DFT results

When ordered In0.5Ga0.5Se (P63mc) is calculated with PBE+D3(BJ), the formation energy is -0.5 eV/atom.
We ran DFT (PBEsol) on Ni2AuSn (Cmcm) (-1.2% biaxial strain in the (001) plane) and found that its lattice constant a is 5.993 Å, its lattice constant b is 8.675 Å, its lattice constant c is 4.333 Å, its density is 12.77 g/cm³, its mean distance to the nearest neighbour is 2.588 Å and its shortest distance from Ni to its first shell of neighbours is 2.587 Å.
We ran DFT (PBE) on ceria (cerium(IV) oxide) and found that its computed band gap is 2.0 eV. When it is measured, the band gap is 3.2 eV (bulk).
We ran DFT (PBEsol) on LuInGa2O6 (P-3m1) (-3% biaxial strain in the (0001) plane, other dimensions held) and found that its lowest optical phonon at the zone centre (negative if imaginary) is 78.24 cm⁻¹.
We ran r2SCAN meta-GGA on RbKCl2 (P4/mmm) (+0.5% uniaxial strain along [100]) (remark: without LO-TO splitting) and found that its highest zone-center phonon frequency is 148 cm-1.
We ran DFT-LDA on HfZr2NbSi4 (Pmmm) (remark: doubtful: it includes the strain energy of another functional's geometry) and found that its formation energy is -0.5 eV/atom.
When tungsten mononitride (P63mc) is calculated with rSCAN, the density of states within about 0.2 eV of the Fermi level is 0.659 states/eV per atom and the mean Fermi velocity is 4.084 10⁵ m/s.
We ran DFT (PBE) on FeCoPtNi (Pmmm) (remark: doubtful: it includes the strain energy of another functional's geometry) and found that its formation energy is -0.1 eV/atom.
We ran HSE03 on HfO2 (I4/m) and found that its computed smallest direct gap is 5.880 eV. Measurements on HfO2 (phase not stated) find a smallest direct gap of 5.9 eV.
We ran DFT (PBEsol) on Rb2AuGaCl6 (Fm-3m) and found that its volume is 26 Å³/atom.
We ran PET-MAD-S 1.6 (machine-learned potential) on Rb5CuSe3 (P-62m) and found that its elastic constant C44 is 3.89 GPa, its Poisson's ratio (Hill average) is 0.293, its longitudinal speed of sound in a polycrystal is 2.505 km/s, its transverse speed of sound in a polycrystal is 1.355 km/s and its elastic Debye temperature is 131.6 K.
We ran DFT (PBEsol) on a freestanding sheet of ordered SnS0.5Se1.5 (on the lattice of W2SSe3) (remark: doubtful: a control may not isolate what it is meant to, or may not be quite as described) and found that its density of states within about 0.2 eV of the Fermi level is 0.421 states/eV per atom.
We ran PBE+U on TlMnO2F2 (C2/c) and found that its lattice constant a is 11.62 Å, its lattice constant b is 5.270 Å, its lattice constant c is 5.972 Å and its β of the conventional cell is 91.80 °.
We ran PET-OMat-S (machine-learned potential) on Cu2MnSn (Ama2) (+0.5% uniaxial strain along [100]) (remark: not the ground state) and found that its energy relative to the unstrained cell is 0.143 meV/atom and its uniaxial stress, positive in tension is 0.614 GPa.
We ran DFT (PBEsol) on In4GaAlP6 (P3m1) and found that its mean electron effective mass is 0.11 m_e.
We ran DFT (PBE) on vacancy-ordered double perovskite rubidium hexabromostannate(IV) (Fm-3m) (on the lattice of K2SnBr6) and found that its Poisson's ratio (Hill average) is 0.294, its longitudinal speed of sound in a polycrystal is 2.311 km/s, its transverse speed of sound in a polycrystal is 1.248 km/s and its elastic Debye temperature is 125.9 K.
When InAl5P2As4 (Pmm2) (-1.2% biaxial strain in the (010) plane) is calculated with DFT (PBEsol), the computed smallest direct gap is 1.110 eV.
We ran DFT (PBE) on Ga3Al2Sb5 (R3m) (at 1.5 GPa) and found that its volume is 29 Å³/atom.
We ran r2SCAN meta-GGA on Ru3Al4 (Cm) (on the lattice of Co3Al4) and found that its density of states within about 0.2 eV of the Fermi level is 0.475 states/eV per atom.
We ran GFN1-xTB (tight binding) on ordered MoS0.25Se1.75 (P3m1) (-1.5% biaxial strain in the (0001) plane, other dimensions held) (remark: doubtful: it relaxed to a cell whose proportions differ from the given one's by over 8%) and found that its hole mass (harmonic mean over directions) is 1.457 m_e, its energy relative to the unstrained cell is 4.552 meV/atom and its mean in-plane stress, positive in tension is -2.517 GPa.
When Mg2TiSiO6 (R3) is calculated with DFT (PBEsol) (remark: without LO-TO splitting), the highest zone-center phonon frequency is 719 cm-1.
We ran EAM (force field) on AlCu (R-3m) (+0.8% biaxial strain in the (10-10) plane) and found that its volume is 13 Å³/atom. In the lab, unstrained AlCu (C2/m) shows a volume of 14.03 Å³/atom (diffraction).
When RbMnSb (P4/nmm) is calculated with DFT (PBE), the volume is 31 Å³/atom. In experiments on it, the volume is 31.60 Å³/atom (diffraction).
When Ba2CaHf3O9 (Amm2) (+1.2% uniaxial strain along [100]) is calculated with DFT (PBE), the mean electron effective mass is 0.55 m_e.